Simulation summary

With GGA-PBEsol, we obtain for CaNi2O3 (space group Immm) a ΔH_f of -1.38 eV per atom.
Experiment gives C7H7ClO4 (P-1) a volume of 10.36 Å³/atom (120 K, diffraction). With r2SCAN+D3(BJ), we obtain for C7H7ClO4 (space group P-1) a volume per atom of 10.0 Å³ per atom.
Calculations on NbTaCo3Ir (space group R3m) with MACE-MPA-0 (machine-learned potential) yield a polycrystalline shear modulus in the Voigt-Reuss-Hill approximation of 97.51 GPa, a Young's modulus E in the Hill approximation of 261.3 GPa, a single-crystal elastic constant C11 of 411.8 GPa, a single-crystal elastic constant C12 of 207.4 GPa, a single-crystal elastic constant C13 of 206.6 GPa and a single-crystal elastic constant C33 of 385.7 GPa.
With PBEsol+DMFT, we obtain for HfMoSn2Se8 (space group C2/m) (-0.75% biaxial strain in the (010) plane) a theoretical bandgap of 0.00 eV.
Calculations on V2NiAl2B2 (space group Cmmm) (-2% biaxial strain in the (001) plane) with GGA-PBEsol yield a density of electronic states g(E) within roughly 0.2 eV on either side of the Fermi level of 0.594 states/eV per atom, a strain energy E_s of 10.35 meV/atom and a mean biaxial stress (tension positive) of -7.968 GPa.
Calculations on Fe3Al (space group I4/mmm) (-3% biaxial strain in the (001) plane) with GGA-PBEsol yield a volume per atom of 11.4 Å³ per atom.
With HISS, we obtain for Sr2AuCuP2 (space group P-6m2) a lowest zone-centre optic mode frequency (negative when imaginary) of 76.22 cm-1.
Experimentally, unstrained Ni (fcc, Fm-3m) has an ordered moment of 0.6 μB (for Ni, 0 K, neutron diffraction). Calculations on Ni (space group Fm-3m) (-0.75% uniaxial strain along [111]) with TPSS yield a density of electronic states g(E) within roughly 0.2 eV on either side of the Fermi level of 1.523 states/eV per atom, a mean magnitude of the group velocity on the Fermi surface of 2.955 10⁵ m/s, a spin polarisation of the electronic states near the Fermi level of -78.89 %, a maximum local spin moment of 0.652 μ_B, a strain energy E_s of 0.788 meV/atom and a σ (uniaxial, tension positive) of -2.744 GPa.
Calculations on Li3UO4 (space group Pmmm) with GGA-PBEsol yield a density of 5.935 g/cm^3 and an avg. NN distance r_NN of 2.071 angstrom.
Calculations on TbPtP (space group F-43m) with GGA-PBEsol yield a density of electronic states g(E) within roughly 0.2 eV on either side of the Fermi level of 2.493 states/eV per atom, a mean magnitude of the group velocity on the Fermi surface of 0.344 10⁵ m/s, a spin polarisation of the electronic states near the Fermi level of -99.12 % and a maximum local spin moment of 5.841 μ_B.
Calculations on Ba2Nb5O9 (space group P4/mmm) (+1% biaxial strain in the (001) plane) with PBEsol+DMFT yield a largest paramagnetic-state d-shell local moment at long times of 0.161 μ_B, a largest instantaneous d-shell magnetic moment of 1.554 μ_B and an effective mass enhancement of 1.167.
Calculations on Pu2Co (space group P-62m) with rVV10 (remark: doubtful: it includes the strain energy of another functional's geometry) yield a ΔH_f of -0.04 eV per atom.